| compound | space group | case | method | remark | result | measured |
|---|---|---|---|---|---|---|
| GaW<sub>2</sub>C | P6<sub>3</sub>/mmc | under 4.5 GPa | AM05 | - | volume 12.7 Å³ per atom | - |
| SrLa2Te2F4 | I4/mmm | on the lattice of SrLa2Se2F4 | r2SCAN | - | mean distance to the nearest neighbour 2.630 Å; mean distance from the Te site to its 13 nearest neighbours 3.370 Å | - |
| Lu2O3 | Pnma | - | B1WC | - | theoretical band gap 4.18 eV | Lu2O3 (Ia-3): band gap 5.79 eV (optical spectra) |
| ScFeO3 | Amm2 | - | HSE06 | not the ground state; without LO-TO splitting | highest zone-center phonon frequency 701 cm⁻¹ | - |
| In<sub>3</sub>WTi<sub>4</sub> | P4/mmm | - | LDA | - | density of states within about 0.2 eV of the Fermi level 0.849 states/eV per atom | - |
| V<sub>2</sub>NbC<sub>2</sub> | R-3m | - | MACE-MPA-0 (machine-learned potential) | - | shear modulus (Hill average) 112.5 GPa; Young's modulus (Hill average) 290.2 GPa; elastic constant C11 420.2 GPa; elastic constant C12 110.4 GPa; elastic constant C13 151.4 GPa; elastic constant C33 401.2 GPa | - |
| LaHBrI | R3m | under 1 GPa | SevenNet-l3i5+D3(BJ) (machine-learned potential) | - | volume 26.3 Å³ per atom | - |
| In<sub>5</sub>PAs<sub>2</sub>Sb<sub>2</sub> | R3m | - | r2SCAN | - | density of states within about 0.2 eV of the Fermi level 0.032 states/eV per atom | - |
| Zn<sub>3</sub>Hg<sub>2</sub>Se<sub>4</sub>Te | R3m | under 2 GPa | HSE06 | - | theoretical band gap 0.72 eV | - |
| HfOSe | P4/nmm | on the lattice of HfOS | B1WC | - | theoretical smallest direct gap 1.318 eV | - |
| 2H-WS2 | P63/mmc | +0.75% biaxial strain in the (0001) plane | vdW-DF3-opt2 | - | energy relative to the unstrained cell 1.573 meV/atom; mean in-plane stress, positive in tension 2.153 GPa | - |
| Cu<sub>3</sub>AuY<sub>2</sub> | P4mm | - | LAK | - | theoretical band gap 0.00 eV | - |
| HfZrS<sub>3</sub>Te | P3m1 | - | rVV10 | - | density of states within about 0.2 eV of the Fermi level 0.261 states/eV per atom | - |
| IrLaCaSr<sub>2</sub> | P4/mmm | - | revTPSS | - | density of states within about 0.2 eV of the Fermi level 0.726 states/eV per atom | - |
| Ga<sub>2</sub>Cu<sub>2</sub>Ba | I4/mmm | - | PBEsol | - | theoretical band gap 0.00 eV | - |
| AlInPSb | P-4m2 | - | r2SCAN | without LO-TO splitting | highest zone-center phonon frequency 380 cm⁻¹ | - |
| NiPdSb | F-43m | - | MACE-MPA-0 (machine-learned potential) | - | elastic constant C11 133.4 GPa; elastic constant C12 100.5 GPa; elastic constant C44 -6.28 GPa | - |
| TaLuS<sub>4</sub> | C2/c | - | rVV10 | doubtful: it includes the strain energy of another functional's geometry | formation energy -1.44 eV per atom | - |
| TiHfSe<sub>4</sub> | P2/m | (100)-plane biaxial strain: -2% | r2SCAN+D3(BJ) | - | volume 22.8 Å³ per atom | - |
| HfMgO<sub>3</sub> | Cmcm | - | LDA | doubtful: it includes the strain energy of another functional's geometry | formation energy -3.35 eV per atom | - |
| ZnCd<sub>3</sub>Se<sub>4</sub> | I-42m | - | MS-B86bl | - | formation energy -0.58 eV per atom | - |
| GaY<sub>5</sub>N<sub>6</sub> | P2/m | - | HSE06 | - | volume 13.8 Å³ per atom | - |
| InPd<sub>6</sub>Sb | P-6m2 | - | PET-OMat-S (machine-learned potential) | - | volume 16.5 Å³ per atom | - |
| Mn2OsAl3 | P4/mmm | - | PBEsol+SOC | - | net magnetic moment 0.71 μB per atom | - |